Formula & Space group & System & Functional & Remark & Calculated bandgap energy [eV] & experimental value \\
\hline
Sn2TaS4Se2 & C2/m, No. 12 & - & HSE06 & - & 0.00 & - \\
M'-YTaO4 & P2/c & - & HSE06@PBE & - & 5.96 & optical gap 5.1 eV (at an unstated temperature, from absorption and luminescence, on a powder) \\
copper cobalt rhodium fluoride CuCoRhF6 & P312, No. 149 & moments aligned ↑↑↓ & LDA+U & - & 1.03 & - \\
intermetallic Zr2CrTi2Mn & Cmcm, No. 63 & - & HSE06 & doubtful: it relaxed to a cell whose proportions differ from the given one's by over 8% & 0.00 & - \\
Ga3AlPAs3 & Pmm2 & +1.5% uniaxial strain along [100] & r2SCANh & - & 1.92 & - \\
tetragonal TiCaO3 perovskite & - & strained +1.5% in shear between [100] and [001] & HSE06 & - & 3.81 & unstrained TiCaO3 (Pnma): band gap 3.5 eV (approximate value) \\
intermetallic TaRh & P4/nmm, No. 129 & - & HSE06 & - & 0.00 & TaRh (phase not stated): band gap 0 eV (a metal, no gap) \\
intermetallic MgTaRuCu & F-43m, No. 216 & - & HSE06 & - & 0.00 & - \\
calcium indium fluoride CaInF6 & Fm-3m, No. 225 & under biaxial strain of -1.5% in the (001) plane & r2SCAN & - & 0.00 & - \\
beta-TeO3 & - & - & revTPSS & - & 1.72 & band gap 3.1 eV (reanalysis of a published diffuse reflectance spectrum) \\
Al2B2N3P & R3m & - & r2SCAN+rVV10 & - & 0.00 & - \\
CHN5O3 & Cc & - & TASK & - & 3.90 & - \\
La2YbO4I & P4/mmm, No. 123 & (001)-plane biaxial strain: +3%, cell clamped out of plane & PBEsol & 4f levels left out & 2.74 & - \\
TlNbF8 & Amm2 & - & DSH & - & 5.78 & - \\
CdHgZn2Te4 & Pm & -2.4% biaxial strain in the (001) plane & r2SCAN & - & 0.88 & - \\
zirconium platinum ruthenium silicide Zr2PtRu3Si4 & P-4m2, No. 115 & - & HISS+SOC & - & 0.00 & - \\
Os3O6Br5Cl & Fmm2, No. 42 & uniaxial strain ε = +2% along [100] & TM & - & 0.00 & - \\
zirconium chromium nitride Zr5CrN6 & C2/m, No. 12 & - & HSE06 & not the ground state & 0.00 & - \\
ruthenium iron phosphide RuFeP4 & P2/m, No. 10 & under biaxial strain of +1% in the (001) plane & B1WC & - & 1.26 & - \\
CuHfF6 & R-3m & on the lattice of MnHfF6 & TM & - & 0.00 & - \\
copper magnesium chloride Cu2MgCl4 & Ama2, No. 40 & - & PBEsol & - & 1.20 & - \\
lanthanum yttrium hafnium oxide LaY3Hf4O14 & R-3m, No. 166 & under biaxial strain of -1.5% in the (0001) plane & r2SCAN & - & 4.17 & - \\
CdK2SiTe4 & I-42m, No. 121 & - & PBEsol & - & 0.94 & - \\
ScSiSe3 & R-3, No. 148 & under biaxial strain of +3% in the (0001) plane & HSE06+D3 & - & 2.14 & - \\
ordered Sn0.5Si1.5O3 & R3, No. 146 & - & HSE06 & - & 2.58 & - \\
Sn2GeCuSe4 & Pm & - & HSE06 & - & 0.00 & - \\
sodium cadmium gallium oxide NaCd2GaO4 & I-42m, No. 121 & - & r2SCAN & - & 1.44 & - \\
tantalum iron antimonide TaFeSb & P63mc, No. 186 & - & PBEsol & doubtful: the gap is so narrow that the bands may be crossed or inverted & 0.03 & TaFeSb (F-43m): band gap 0.53 eV (room-temperature FTIR reflectance) \\
Hf5S2Se6Te2 & P3m1, No. 156 & under biaxial strain of -1.2% in the (0001) plane & v2-sregTM & - & 0.00 & - \\
titanium selenide TiSe2 & R-3m, No. 166 & at 4 GPa & r2SCAN+D3(BJ) & - & 0.00 & TiSe2 (1T, normal (undistorted) phase, P-3m1) at ambient pressure: band gap 0.08 eV (single crystal, ARPES) \\
Zr3O & R-3c & - & PBEsol & - & 0.00 & - \\
Se & P42/mnm & - & r2SCAN+D3(BJ) & - & 0.00 & Se (grey selenium): band gap 1.8 eV (300 K) \\